DD-PBE0 run on monoclinic ordered Ba₂Sn₀.₅Si₀.₅O₄ in #6 finished: calculated VBM–CBM gap = 6.14 eV
PBE0 run on ZnGeN2 in I-42d finished: calculated VBM–CBM gap = 3.67 eV; vs expt.: ZnGeN2 (orthorhombic, Pna21): band gap = 3.3 eV
hybrid DFT (HSE06) run on triclinic Cs₂HgPo₂ in #2 finished: calculated VBM–CBM gap = 1.46 eV
hybrid DFT (HSE06) run on HfWMo2Te8 in C2 finished: calculated VBM–CBM gap = 0.00 eV
rev-vdW-DF2 run on monoclinic Ta₆C₅ in #12 finished: calculated VBM–CBM gap = 0.00 eV
RS-DDH run on β-Ga₂O₃, at 15 GPa finished: calculated VBM–CBM gap = 5.47 eV; vs expt.: Ga2O3 (beta, monoclinic, C2/m) at ambient pressure: band gap = 4.6 eV (powder, 300 K, diffuse reflectance)
QSGW run on tetragonal LiBGeO₄ in #82, on the lattice of LiBSiO4 finished: calculated VBM–CBM gap = 9.49 eV
DFT (PBEsol) run on cubic NiAl₇ in #225 finished: calculated VBM–CBM gap = 0.00 eV
GW (G0W0 from HSE06) run on rhombohedral CsRbSn₂O₃ in #166, at 4.5 GPa finished: calculated VBM–CBM gap = 1.89 eV
RS-DDH run on monoclinic ordered BeSiP₁.₅Sb₀.₅ in #5 finished: calculated VBM–CBM gap = 1.33 eV
HISS+SOC run on orthorhombic ZrNbB₄ in #51, 2 + 2 superlattice finished: calculated VBM–CBM gap = 0.00 eV
M06-HF run on tetragonal ordered Na₀.₅Li₀.₅InTe₂ in #82 finished: calculated VBM–CBM gap = 6.73 eV
DFT (LDA) run on tetragonal ordered Cd₀.₇₅Mg₀.₂₅Te in #115 finished: calculated VBM–CBM gap = 0.99 eV
PBEsol+D3 run on kesterite-type Cu₂ZnSnSe₄, -3% uniaxial strain along [001] finished: calculated VBM–CBM gap = 0.00 eV; vs expt.: unstrained Cu2ZnSnSe4 (tetragonal (kesterite or stannite), I-4): band gap = 0.93 eV (300 K, spectroscopic ellipsometry)
hybrid DFT (HSE06) run on cubic ordered Ba₀.₅Ca₀.₅ in #227, on the lattice of BaSr finished: calculated VBM–CBM gap = 0.00 eV
DFT (r2SCAN) run on rhombohedral Sc₆YInO₁₂ in #148 finished: calculated VBM–CBM gap = 4.62 eV
hybrid DFT (HSE06) run on YPdAl5 in P4/mmm finished: calculated VBM–CBM gap = 0.00 eV
PBEsol+U run on tetragonal LuSbO₄ in #88 finished: calculated VBM–CBM gap = 2.37 eV
DFT (PBEsol) run on tetragonal VFe₂Cu in #119 (remark: doubtful) finished: calculated VBM–CBM gap = 0.00 eV
DFT (PBEsol) run on rhombohedral MgGeN₂ in #166, +1.5% biaxial strain in the (10-10) plane finished: calculated VBM–CBM gap = 2.13 eV; vs expt.: MgGeN2 (Pna21): band gap = 4.28 eV (film, optical transmittance)
DFT (r2SCAN) run on CdHg3SSeTe2 in Amm2 finished: calculated VBM–CBM gap = 0.00 eV
PBEsol+SOC run on tetragonal NaBaAgSnS₄ in #82, at 3 GPa finished: calculated VBM–CBM gap = 1.16 eV
hybrid DFT (HSE06) run on trigonal Pb₃SnS₂Te₂ in #156, at 6 GPa finished: calculated VBM–CBM gap = 0.00 eV
PBEsol+D3(BJ) run on tetragonal ordered Mg₀.₂₅Cd₀.₂₅Zn₀.₅S in #111 finished: calculated VBM–CBM gap = 1.91 eV